CaNiGe2O6 [C2/c] | r²SCAN+U | crystallographic density Dx 4.79 g/cm3 | ΔE vs. competing phases 6 meV per atom
Mn(SeO3)2 [P21/c] | r²SCAN+U | maximum on-site magnetic moment 2.62 μB | magnetization 0.28 T | FM stabilisation energy against the most favourable competing order 3 meV per magnetic atom
Sr₃Nb₂O₈ [R-3m] | HSE06 hybrid DFT | calculated Eg^dir 5.89 eV | crystallographic density Dx 4.67 g/cm3 | ΔE vs. competing phases 50 meV per atom
Ruddlesden–Popper Sr₃Ti₂O₇ | HSE06 hybrid DFT (remark: without LO-TO splitting) | highest phonon wavenumber at q = 0 (without LO–TO splitting) 699 cm^-1
β-LuBO₃ | an optimally tuned hybrid (PBE-based, with a spin-orbit correction) | calculated difference between the minimum direct gap and the fundamental gap with the optimally tuned hybrid functional 0.34 eV
RbInW₂O₈ [P-3m1] | Meep, on r²SCAN with the gap of HSE06 | wire-grid extinction ratio (ER) at λ = 365 nm 0.0 dB | wire-grid transmittance T at λ = 365 nm 96 %
InSbS₄ [P2/m] | r²SCAN+rVV10 | magnetic moment 0.00 μ_B/atom
orthorhombic CaVO₃ [Pnma] | r2SCAN meta-GGA | lowest Drude plasma frequency in any crystal direction 1.86 eV | free-carrier plasma frequency along the direction where it is highest 2.55 eV | a-axis plasma frequency 2.16 eV | ωp,b 2.55 eV | plasma energy along the c direction 1.86 eV | RMS Fermi velocity vF,rms 2.50 10⁵ m/s
BaLaGa₃O₇ [Cmm2] | r2SCAN meta-GGA | ε∞ 3.46 | frequency of the softest optical mode at the Brillouin-zone center 53 cm^-1 | highest zone-centre phonon wavenumber with the longitudinal-optical (LO) correction 824 cm^-1 | average frequency ω_avg of the polar lattice vibrations 158 cm^-1
Rb₃DyV₂O₈ [P-3m1] | r2SCAN meta-GGA | crystallographic density Dx 4.41 g/cm3 | ΔE vs. competing phases -29 meV per atom
CuZn2GaTe4 [I-42m] | r2SCAN meta-GGA | lattice thermal conductivity along the a axis at 300 K from the Boltzmann transport equation with r2SCAN 12.24 W/mK | lattice thermal cond. κ_latt ∥ b (T = 300 K, r2SCAN, Boltzmann eq.) 12.24 W/mK | c-axis lattice thermal conductivity at 300 K from the Boltzmann transport equation with r2SCAN 12.05 W/mK | thermal-conductivity-weighted median phonon mean free path at 300 K from r2SCAN BTE calculations 182.4 nm | average lattice thermal conductivity κL at 300 K without isotope scattering (Boltzmann transport equation, r2SCAN) 12.48 W/mK | four-phonon (4ph) share of scattering among the phonons responsible for heat transport at 300 K from the Peierls–Boltzmann equation in r2SCAN 15.0 %
Zn₄Si₂O₇(OH)₂·H₂O [Imm2] | r2SCAN meta-GGA | cell volume per atom 11.5 Å³/atom [observed: volume 11.46 Å³/atom (70 K, diffraction)]